Calculated properties

YGa₂ (P6/mmm) by GGA-PBEsol => N(E) within ~0.2 eV of E_F 0.415 states/eV per atom, mean magnitude of the group velocity on the Fermi surface 6.362 10⁵ m/s
LaMnBiO (P4/nmm), at p = 4 GPa by SCAN => magnetic moment 0.00 Bohr magnetons per atom
VSe (Cmcm) by GGA-PBEsol => magnetic moment 0.00 Bohr magnetons per atom
TlGa₂P₃ (I4̄m2), fixed TlIn₂P₃ cell by DFT-LDA (remark: doubtful) => arithmetic mean of the Voigt and Reuss shear moduli 34.46 GPa, Hill-averaged Young's modulus 77.17 GPa, C11 81.58 GPa, C12 3.32 GPa, C13 16.02 GPa, C33 70.61 GPa
Fe₂CuPtB₄ (Pm) by GGA-PBEsol => crystal density 9.963 g/cm3, average nearest-neighbor distance 1.963 Å, lattice parameter a 4.031 Å, cell parameter along the b axis 3.049 Å, c-axis lattice parameter 5.621 Å, conventional-cell β 93.83 degrees
ZrPtS₂Se₂, 2D form, +1.5% in-plane biaxial strain by r²SCAN (remark: doubtful) => E_vac − E_VBM 5.89 eV
L21 Cu₂CoSn, at p = 8 GPa by LDA (VWN) => N(E) within ~0.2 eV of E_F 0.768 states/eV per atom, mean magnitude of the group velocity on the Fermi surface 4.196 10⁵ m/s, spin polarization ratio near the Fermi energy -25.48 %, max. atomic spin moment m_s 0.444 μB
MgZn3O4 (Amm2) by GGA-PBEsol (remark: doubtful) => average ε_∞ 4.558, mean long-wavelength refractive index 2.135
BiScO₃ (R3̄c) by GGA-PBEsol => volume per atom 13.0 Å³/atom [experiment: BiScO3 (C2): volume 13.73 Å³/atom (diffraction)]
NaCl-type RbBr, at p = 4 GPa by PBE+SOC => electron effective mass 0.35 m_0
Cd₂HgZnS₄ (P3m1), -1.6% (0001) biaxial strain by HSE06@PBE => computed bandgap energy 1.55 eV
Ge₂BiAsTe₅ (P3m1), P3m1-ordered, unlike-pair fraction 20% by rev-vdW-DF2 => lattice parameter a 4.236 Å, c-axis lattice parameter 16.99 Å, crystal density 6.711 g/cm3, average nearest-neighbor distance 2.970 Å
Fe (Fm-3m) by GGA-PBE (remark: doubtful) => N(E) within ~0.2 eV of E_F 1.599 states/eV per atom, mean magnitude of the group velocity on the Fermi surface 3.763 10⁵ m/s
Li₄AgCl₅ (I4/mmm) by vdW-DF-cx => volume per atom 17.9 Å³/atom
CoTi₂P₂Cl₂ (Cm) by GGA-PBEsol => ΔE_f -0.91 eV/atom
t-Se by r²SCAN+rVV10 => volume per atom 26.8 Å³/atom [experiment: volume 26.10 Å³/atom (diffraction)]
Ba₂TiVS₆ (P3̄m1), +0.75% (112̄0) biaxial strain by CHGNet 0.3.0 (machine-learned potential) => strain energy E_s 0.457 meV per atom, mean in-plane stress (negative in compression) 0.434 GPa
GeSiO4 (P21), +2% biaxial strain in the (001) plane by GGA-PBEsol => m_h* (harmonic average over directions) 2.480 m_0
FeCrO₄, 2D form, +3% in-plane uniaxial strain perpendicular to the shortest lattice vector, other dimensions fixed by GGA-PBE => computed bandgap energy 0.00 eV
SrAl2TiO6 (R32), at 2.5 GPa by PBE+U => m_h* (harmonic average over directions) 1.372 m_0
YNbO₄ (P4̄m2) by HSE03 => computed bandgap energy 2.85 eV [experiment: YNbO4 (C2/c): optical gap 4.3 eV (luminescence excitation spectrum)]
rhombohedral perovskite LaAlO₃, +2% (0001) biaxial strain by r²SCAN => electron effective mass 0.90 m_0
SbVS₄ (P6₃/mmc), ISPIN = 1 by vdW-DF-cx => computed bandgap energy 0.00 eV
Cu2InAlSe4 (P-3m1) by GGA-PBE => m_h* (harmonic average over directions) 0.629 m_0
Sr₂ZrSnO₆ (Pmm2) by GGA-PBEsol => volume per atom 13.8 Å³/atom
CsKTeCl6 (F-43m), -1% uniaxial strain along [110] by GGA-PBEsol (remark: doubtful) => electron effective mass 0.65 m_0
ScInN2 (P3m1), -0.75% biaxial strain in the (0001) plane by GGA-PBEsol => static dielectric constant κ 12.8
ZnSiN₂ (P6̄m2) by PET-MAD-S 1.6 (machine-learned potential) => C11 283.3 GPa, C12 327.8 GPa, C13 13.83 GPa, C33 102.1 GPa, C44 5.69 GPa
CdFeO₂ (P4/mmm) by rev-vdW-DF2 => lowest optical phonon frequency at Γ (imaginary shown as negative) 98.22 cm-1
BiTaO₂Se₂ (Cmmm) by HSE03 => computed bandgap energy 0.00 eV
LiCdH2 (P4/mmm), at 10 GPa by DFT-LDA => N(E) within ~0.2 eV of E_F 0.143 states/eV per atom
GaAlO₃ (R32) by PBEsol0 => computed bandgap energy 6.59 eV [experiment: GaAlO3 (alloy, R-3c): band gap 6.45 eV (film, XPS energy-loss onset)]